According to HSE06@PBE, a 2D sheet of antimony selenide has an electron affinity of 4.13 eV. Measurements on unstrained Ni3Fe (Pm-3m) find an ordered moment of 2.97 μB (for Fe, neutron diffraction). At the DFT (PBEsol) level, awaruite (Ni3Fe) (+4.5% biaxial (111) strain at constant perpendicular cell length) shows a density of states within about 0.2 eV of the Fermi level of 0.767 states/eV per atom, a spin polarisation near the Fermi level of -59.79 %, a largest spin moment on one atom of 2.944 μB, an energy relative to the unstrained cell of 63.30 meV/atom and a mean in-plane stress, positive in tension of 18.70 GPa. According to PET-OMat-S+D3(BJ) (machine-learned potential), Ga4AlPN6 (R3) has a volume of 11.3 Å³ per atom. According to r2SCAN meta-GGA, Sr3Ag4Si2 (C2/m) (in the Sr3Zn4Si2 lattice) has a mean distance to the nearest neighbour of 2.716 Å and a mean distance from the Ag site to its 3 nearest neighbours of 2.566 Å. At the r2SCAN meta-GGA level, Sn5Ge3O8 (I4mm) shows a formation energy of -1.27 eV per atom. According to DFT (PBEsol), Ta2Cr2AlC3 (P63/mmc) has a density of 9.771 g/cm³, a mean distance to the nearest neighbour of 2.148 Å, a lattice constant a of 3.026 Å, a lattice constant c of 22.68 Å and a mean distance from the Ta site to its 6 nearest neighbours of 2.205 Å. At the OFR2 level, Ta7W (Cmmm) shows a density of states within about 0.2 eV of the Fermi level of 1.212 states/eV per atom. According to PET-OMAD-S (machine-learned potential), GaAl3BN5 (R3m) has an elastic constant C44 of 97.14 GPa, a Poisson's ratio (Hill average) of 0.300, a Vickers hardness (empirical estimate) of 14.55 GPa, a longitudinal speed of sound in a polycrystal of 9.258 km/s, a transverse speed of sound in a polycrystal of 4.947 km/s and an elastic Debye temperature of 769.8 K. According to r2SCAN meta-GGA, Sn3Te2Se (R32) has a density of states within about 0.2 eV of the Fermi level of 0.327 states/eV per atom. At the PET-MAD-S 1.6 (machine-learned potential) level, NbVO5 (P4/nmm) (remark: without LO-TO splitting) shows a highest zone-center phonon frequency of 969 cm⁻¹. At the HSE06 hybrid DFT level, Sc8In2AlGa (Imm2) (+3% biaxial strain in the (100) plane) shows a density of states within about 0.4 eV of the Fermi level of 0.862 states/eV per atom. At the DFT (PBEsol) level, sodium tetraselenophosphate (Pmn21) shows a mean electron effective mass of 0.38 electron masses. According to r2SCAN meta-GGA, Au3Cu3Sn2 (Pmmm) has a volume of 16.6 Å³ per atom. According to HSE06 hybrid DFT, HfZrGe2O8 (P-42m) (remark: doubtful: two programs disagree under PBEsol) has a refractive index at 589 nm of 2.121. At the HSE06 hybrid DFT level, AgCu2 (Cmcm) shows a density of states within about 0.2 eV of the Fermi level of 0.239 states/eV per atom. According to rev-vdW-DF2, WMo2S2Se4 (P3m1) has a hole mass (harmonic mean over directions) of 0.961 m_e.